AlIrTi6 (Amm2, #38) by r2SCAN meta-GGA => worst-axis resistivity scaling figure of merit ρ_0 × λ 63.1 ×10⁻¹⁶ Ω m²
ordered Ba3PdI1.5Cl0.5 (C2/m, #12) by r²SCAN+rVV10 => volume 39.3 Å^3/atom
Al7Au3Dy (R-3c, #167) by r2SCAN meta-GGA => interband part of Im ε(ω) at a photon energy of 0.5 eV 20, interband part of Im ε(ω) at a photon energy of 0.75 eV 18, interband part of Im ε(ω) at a photon energy of 1 eV 25, interband part of Im ε(ω) at a photon energy of 1.25 eV 31, interband part of Im ε(ω) at a photon energy of 1.5 eV 29, interband part of Im ε(ω) at a photon energy of 2 eV 32
Ga2Mn2S5 (P-3m1, #164) by r²SCAN+SOC => magnetocrystalline anisotropy constant 0.093 MJ/m³, magnetocrystalline energy 0.052 meV per magnetic atom
Mo3PdPtN (P213) by r2SCAN meta-GGA => Mo 4d projected DOS at the Fermi level (states/eV per Mo atom) 0.30, Pd 4d projected DOS at the Fermi level (states/eV per Pd atom) 0.13, Pt 5d projected DOS at the Fermi level (states/eV per Pt atom) 0.17, N 2p projected DOS at the Fermi level (states/eV per N atom) 0.063
Ir2SnNa2S6 (C2/m, #12) by r2SCAN meta-GGA => ΔE_f -0.83 eV atom⁻¹
Sc2HfNi4Ge2Si2 (Immm) by r2SCAN meta-GGA => unscreened Drude plasma frequency ħω_p 2.79 eV, minimum Drude plasma frequency over polarization directions 2.36 eV, lowest plasmon frequency 18.26 eV, total solar absorptance of an opaque surface 48 %, visible transmittance T_vis at a film thickness of 10 nm 24 %, hyperbolic spectral bandwidth Δ(ħω) 0.00 eV
Co2Sc3Si3 (Cmcm, #63) by r2SCAN meta-GGA => maximum sphere-projected spin moment 0.85 μB, energy of the lowest competing magnetic order relative to the lowest altermagnetic order -9.8 meV per magnetic atom
CdCaK2As2 (P-4m2, #115) by r²SCAN+rVV10 shifted to the HSE06 gap => calculated absorption threshold measured from the band-gap energy 0.07 eV, lowest photon energy with direct absorption coefficient α_dir ≥ 10 μm⁻¹ 2.43 eV, α_dir(589 nm) 6.6 per μm, limiting efficiency of a 0.5-micrometre-thick solar cell based on the direct absorption spectrum 30.2 %
Zr4InGeN2 (P-6m2) by r2SCAN meta-GGA => real part ε_1 of the complex permittivity for 633 nm light 0.52, absorptive part ε_2 of the complex permittivity for 633 nm light 21
MnTlAs3S6 (P31c, #159) by r2SCAN meta-GGA => volume 24.7 Å^3/atom; vs experiment: volume 23.61 Å³/atom (294 K, diffraction)
InBaSi (Imma, #74) by r2SCAN meta-GGA => reflectance dip wavelength 580 nm, reflectivity at the bottom of the spectral dip 39 %
VGaRbF6 (P312, #149) by r²SCAN+U => electron density-of-states effective mass 0.61 m0, N_C (300 K) 1.2e+19 per cm³, energy separation to the next conduction band of the same spin 1.39 eV, density of states effective mass of holes 39 m0, effective density of states for holes at T = 300 K 6.1e+21 per cm³, splitting between the top valence band and the next same-spin band 0.00 eV
Ga2Rh3Sr (P6/mmm, #191) by r2SCAN meta-GGA => interband part of Im ε(ω) at a photon energy of 3 eV 7.1, interband part of Im ε(ω) at a photon energy of 5 eV 5.5
Al9Ni2 (P21/c, #14) by r2SCAN meta-GGA (remark: metallic, and in good metals electrons carry most of the heat) => ratio of bulk modulus to shear modulus 1.85, longitudinal wave velocity 7.26 km/s, transverse wave speed c_T 4.07 km/s, v_m 4.53 km/s, Debye temperature (Θ_D) 548 K, minimum lattice thermal conductivity κ_min 1.4 W/m·K
HfS2O8 (Pnma, #62) by r2SCAN meta-GGA => average Bader charge of Hf 2.91 e, average Bader charge of S 4.17 e, average Bader charge of O -1.41 e
Au7InAl2 (I4/mmm) by r2SCAN meta-GGA (remark: metallic, and in good metals electrons carry most of the heat) => ratio of bulk modulus to shear modulus 5.20, longitudinal wave velocity 3.31 km/s, transverse wave speed c_T 1.30 km/s, v_m 1.47 km/s, Debye temperature (Θ_D) 166 K, minimum lattice thermal conductivity κ_min 0.47 W/m·K
Ir4YCaGe4 (P4/mmm, #123) by r2SCAN meta-GGA => Ge 4p orbital occupancy per atom 3.0, occupied Ge 4p band center relative to the Fermi level -4.44 eV
Y2FeIrSi2 (P-4m2) by r2SCAN meta-GGA => density of states at the Fermi energy 0.43 per eV per atom
ilmenite-type SnMgO3 (R-3, #148), 119Sn Mössbauer spectrum by r2SCAN meta-GGA => Sn IS vs. CaSnO3 or SnO2 0.21 mm/s, quadrupolar splitting for Sn -0.37 mm/s, EFG tensor eigenvalue V_zz for Sn 4.50 ×10²¹ V/m², quadrupole asymmetry parameter for tin 0.00
AlAgZr (Cmcm, #63) by r2SCAN meta-GGA => spectral reflectance R(λ) at 450 nm 56 %, spectral reflectance R(λ) at 550 nm 57 %, spectral reflectance R(λ) at 633 nm 57 %, spectral reflectance R(λ) at 650 nm 57 %
Sr3La2YTe6 (C2/m) by r²SCAN+rVV10 => Te 5p orbital occupancy per atom 4.9, occupied Te 5p band center relative to the Fermi level -3.93 eV
CrTl3Cs3Br8 (C2/m, #12) by r²SCAN+U+rVV10 => hole mass along the a-axis 7.1 m0, m_h* (∥ b) 20 m0
CrRhCl6 (C2) by r²SCAN+U+rVV10 => local magnetic moment on Cr 2.73 μB